Computed values

Formula	Symmetry	Case	Theory	Theoretical electronic band gap [eV]	experiment
rubidium hexaiodotellurate	Fm-3m	structure relaxed with r2SCAN+rVV10	HLE17	1.49	Rb2TeI6 (P4/mnc): optical gap 1.43 eV (optical)